Calculated properties

LuHfNbAl [Pmm2, no. 25] / PET-OMat-S (machine-learned potential) / bulk modulus B_0 91 GPa
TaReS2Se2, isolated sheet / r²SCAN / ΔH_f -0.88 eV per atom
matlockite-type SrFCl, uniaxial strain ε = +3% along [100] / PET-MAD-S 1.6 (machine-learned potential) / volume per atom 20.1 A^3/atom; vs expt.: unstrained SrFCl (P4/nmm): volume = 19.74 Å³/atom (diffraction)
In3GaN4 [Cm, no. 8] / PBE / lowest q = 0 optical phonon frequency ν_opt (minus sign if imaginary) 86.92 cm-1
cubic KSF, uniaxial strain ε = +1.5% along [111] / r²SCAN / lowest q = 0 optical phonon frequency ν_opt (minus sign if imaginary) 61.07 cm-1 / orientationally averaged electronic relative permittivity ε_r,∞ 1.857 / static refractive index n(0) averaged over directions 1.363 / birefringence Δn (n_e − n_o) 0.000; vs expt.: unstrained K2SiF6 (I1_1 type, Fm-3m): refractive index = 1.3391 (at 589 nm)
Hf2N2O [I4/mmm, no. 139] / PBEsol (remark: doubtful) / volume per atom 17.0 A^3/atom
Cd8SSe7 [Pm, no. 6], +3% shear deformation between [100] and [010] / MACE-MPA-0 (machine-learned potential) / energy relative to the unstrained structure 1.004 meV atom⁻¹ / shear component of the stress tensor 0.361 GPa
MgCuO2 [P-6m2] / AM05 / net spin moment 0.09 μB/atom
K2Ca2AsBi [P4mm, no. 99] / PBE0@PBE / theoretical band-gap energy 2.09 eV
GeSi5 [P3m1] / LDA (remark: without LO-TO splitting) / highest-frequency Γ mode without LO–TO splitting 511 cm-1
ScMn6Sn6 [P6/mmm, no. 191] / PBE / lattice parameter a 5.407 Å / lattice parameter c 8.949 Å / volumetric mass density 7.966 g cm⁻³ / mean nearest-neighbour distance 2.742 Å; vs expt.: a = 5.465, c = 8.961 Å (powder X-ray diffraction)
Cd2ZnSeTe2 [P3m1], -1.6% biaxial strain in the (10-10) plane / PBEsol / lattice parameter c 21.29 Å / volumetric mass density 5.838 g cm⁻³ / mean nearest-neighbour distance 2.629 Å / smallest first-neighbour distance of cadmium 2.613 Å / longest Cd bond length in the first coordination shell 2.788 Å / out-of-plane strain normal to (10-10) 1.654 %